Computed values

DFT (PBEsol) run on wurtzite gallium arsenide finished: cell volume per atom = 22.7 Å3/atom [experiment: GaAs (F-43m): volume = 22.59 Å³/atom (diffraction)]
DFT (PBEsol) run on monoclinic ScTaO₄ (scandium tantalate) in No. 4 finished: enthalpy of formation = -3.25 eV/atom